According to PBE, orthorhombic Mn3CuAu2Sn2 (Amm2, No. 38) has an average volume per atom of 17 Å³ per atom. According to PBE, In2S2Se (C2) has an average volume per atom of 24 Å³ per atom. According to PBEsol, trigonal InBP2 (P3m1, No. 156) has an average volume per atom of 18 Å³ per atom. According to PBE, cubic sodium sulphide has an average volume per atom of 24 Å³ per atom. When it is measured, the volume is 23.39 Å³/atom (diffraction). According to r2SCAN, Al6O (R-3m) has an average volume per atom of 21 Å³ per atom. At the r2SCAN level, monoclinic Ti4AlSi4Ge3 (C2, No. 5) shows an average volume per atom of 15 Å³ per atom. At the PBE+D3 level, monoclinic ordered In0.5Ga0.5S0.25Se0.75 (Cm, No. 8) shows an average volume per atom of 27 Å³ per atom. According to PBEsol, monoclinic ordered Cs0.25Rb0.75AsO2 (Pm, No. 6) has an average volume per atom of 20 Å³ per atom. At the PBEsol level, Sn3GeSi8 (Cm) shows an average volume per atom of 23 Å³ per atom. At the PBEsol level, tetragonal ordered ZnTe0.5Se0.5 (P-4m2, No. 115) shows an average volume per atom of 25 Å³ per atom. According to PBE, TaW (Cmmm) has an average volume per atom of 17 Å³ per atom. According to PET-OMAD-S+D3(BJ) (machine-learned potential), monoclinic BiSb3Se3Te3 (Cm, No. 8) has an average volume per atom of 28 Å³ per atom.